First-principles data

According to r2SCAN, Ca<sub>4</sub>TaO<sub>4</sub> (P4/nmm, No. 129) has a cell volume per atom of 14 A^3/atom.

According to r2SCAN+rVV10, Si<sub>2</sub>C<sub>2</sub>H (P-3m1, No. 164) has a formation enthalpy of -0.2 eV per atom.

At the r2SCAN level, La<sub>4</sub>IrCd<sub>6</sub>Sn<sub>6</sub> (Im-3m, No. 229) shows a theoretical density of 8.28 g/cm³, an E<sub>hull</sub> (compound itself excluded from the hull) of 52 meV/atom, an atomization energy per atom of 3.41 eV per atom and a N(E<sub>F</sub>) of 0.39 per eV per atom.

Experiment gives InVO4 (phase not stated) a density of 4.61 g/cm³ (crystalline phase). According to r2SCAN+rVV10, monoclinic InVO4 (C2/m) has a theoretical density of 4.64 g/cm³, an E<sub>hull</sub> (compound itself excluded from the hull) of 26 meV/atom and an atomization energy per atom of 5.45 eV per atom.

According to r2SCAN, B<sub>7</sub>AsP<sub>6</sub> (R3m, No. 160) has a modulus of rigidity of 168 GPa and an elastic modulus (E) of 376 GPa.

At the HSEsol level, Ca<sub>6</sub>N<sub>2</sub>Te<sub>3</sub> (R-3c, No. 167) shows a formation enthalpy of -1.5 eV per atom.

At the r2SCAN level, Mg<sub>3</sub>Cr<sub>2</sub>O<sub>9</sub> (Cmcm, No. 63) shows a cell volume per atom of 14 A^3/atom.

At the r2SCAN level, YSbTe (P4/nmm) shows a cell volume per atom of 28 A^3/atom.

According to r2SCAN+rVV10, the (110) facet of thallium gallium diselenide (TlGaSe<sub>2</sub>) (I4/mcm, No. 140) has a surface energy per unit area of 0.3 J/m2.

At the r2SCAN level, the (11-20) facet of LuAu<sub>7</sub>Sc<sub>6</sub>O<sub>14</sub> (P6<sub>3</sub>/m, No. 176) shows a surface energy per unit area of 1.0 J/m2.

According to r2SCAN, CaSiF6 (P-1) has a cell volume per atom of 11 A^3/atom.

According to r2SCAN+U, FeAlB<sub>2</sub>As<sub>4</sub>O<sub>16</sub> (I-4, No. 82) has a cell volume per atom of 14 A^3/atom.

According to r2SCAN, ordered Sn<sub>0.875</sub>Ge<sub>0.125</sub>O<sub>2</sub> (Immm, No. 71) has a total magnetic moment per atom of 0.0 μB per atom.

At the r2SCAN+U level, Cu<sub>3</sub>Ge<sub>2</sub>Nb<sub>2</sub>O<sub>12</sub> (C2/m, No. 12) shows a maximum local magnetic moment of 0.70 μB, a volume magnetization μ<sub>0M</sub> of 0.00 T and a min(E<sub>non</sub>-FM) − E<sub>FM</sub> of -4 meV per magnetic atom.

In the lab, In0.5Ga0.5N (alloy, wurtzite, P63mc) shows a band gap of 1.75 eV (film, 295 K, optical absorption). At the HSE06 level, ordered In<sub>0.5</sub>Ga<sub>0.5</sub>N (Pmc2<sub>1</sub>, No. 26) shows a computed band gap of 1.6 eV.

According to r2SCAN, LiAgZnGeO<sub>4</sub> (Pc, No. 7) has a formation enthalpy of -1.6 eV per atom.